As measured, HfSi (Pnma) has a = 6.889, b = 3.772, c = 5.223 Å (diffraction, on the paper's own axes). r2SCAN gives FeB-type hafnium monosilicide an a of 6.874 Å, a b-axis length of 3.771 Å and a unit cell dimension c of 5.228 Å.

In the lab, Fe2(SeO3)3 (P63/m) shows a = 7.872, c = 7.326 Å (single crystal, single-crystal X-ray diffraction). PBEsol predicts that Fe2(SeO3)3 (ferric selenite) [P63/m] has an a of 7.918 Å and a unit cell dimension c of 7.336 Å.